First-principles data

Formula  Symmetry  System  Functional  Remark  Formation energy [eV/atom]  expt.
Pt2GeSi  Pmma  -  r2SCAN  -  -0.5  -
cubic ZnReHf₂  Fm3̄m  -  PBEsol  -  -0.3  -
rhombohedral V₂Nb₂Ta₂ZrHfC₈  R3m  -  SevenNet-0 (machine-learned potential)  -  -0.6  -
monoclinic Au₂K₆Si₅Ge₃  Pm  -  r2SCAN  -  -0.2  -
2H-CdI₂  -  2D slab, 1-layer  PBE+D3(BJ)  -  -0.8  -
monoclinic Al₆As₅P  Cm  -  optB88-vdW  doubtful: it includes the strain energy of another functional's geometry  -0.6  -
hexagonal SnInCdAu₂  P6̄m2  -  PBEsol  -  -0.2  -
MoTe4Br  P-1  -  r2SCAN  doubtful: it includes the strain energy of another functional's geometry  -0.3  -
trigonal GaIn₂Sc₆N₉  P3̄1m  -  PBE  -  -1.2  -
monoclinic H₄MgZnO₄  C2/m  -  PBE+D4  -  -1.5  -
alpha-quartz GeO₂  P3₂21  -  LDA  -  -1.9  formation enthalpy -550 kJ/mol, or -1.9 eV/atom (298 K, thermochemical tables)
orthorhombic Sc₂PBr₂Cl  Pmmm  -  PBE+rVV10L  doubtful: it includes the strain energy of another functional's geometry  -1.5  -
Heusler AlFe₂Cr  -  -  PBEsol  -  -0.2  -
rock-salt SnTe  -  -  LDA  doubtful: it includes the strain energy of another functional's geometry  -0.3  formation enthalpy -61.2 kJ/mol (NaCl structure (B1), 298 K)
orthorhombic LaBa₃As₂  Immm  -  r2SCAN  -  -1.0  -
trigonal Ge₃C  P3m1  -  r2SCAN  doubtful: it includes the strain energy of another functional's geometry  0.6  -
Al2Ga4P3As3  Cm  -  SevenNet-0 (machine-learned potential)  -  -0.5  -
In2SbAsSeTe5  Pm  -  SevenNet-l3i5 (machine-learned potential)  doubtful: it includes the strain energy of another functional's geometry  -0.2  -
tetragonal CrWNb₂N₂  P4mm  -  optB88-vdW  doubtful: it includes the strain energy of another functional's geometry  -1.0  -
1T-HfSe₂  -  -  PBE+D3(BJ)  -  -1.3  -
tetragonal PdNa₂H₄  I4/mmm  -  RPBE  -  -0.2  -
monoclinic VTiO₄  Pc  -  PBE+rVV10L  doubtful: it includes the strain energy of another functional's geometry  -2.8  -
cubic ThSb  Fm3̄m  -  MACE-MPA-0 (machine-learned potential)  -  -0.9  -
GaAl₃In₄Se₄Te₄  -  2D slab  PET-OMAD-S (machine-learned potential)  -  -0.4  -
tetragonal RuSrBaO₄  I4mm  -  PW91  doubtful: it includes the strain energy of another functional's geometry  -2.2  -
cubic Sr₂NaO₆Cl  Fm3̄m  -  PBE  -  -1.2  -
rock-salt InN  Fm-3m  -  PBE+D3  doubtful: it includes the strain energy of another functional's geometry  0.1  InN (P63mc): formation enthalpy -17 kJ/mol (298 K, Barin thermochemical tables)
tetragonal ordered Hf₀.₅Zr₀.₅N  P4/mmm  -  PET-OMAD-S (machine-learned potential)  -  -2.0  -
hexagonal Cu₂Th  P6/mmm  -  PBEsol+SOC  doubtful: it includes the strain energy of another functional's geometry  -0.2  -
beta-PtI₂  -  -  PET-OMat-S (machine-learned potential)  -  -0.3  PtI2 (phase not stated): formation enthalpy -17 kJ/mol (298.15 K)
HgZnSeTe  P3m1  -  PBEsol  -  -0.3  -
hexagonal Sn₂CuAu  P6̄m2  -  PBEsol  -  -0.1  -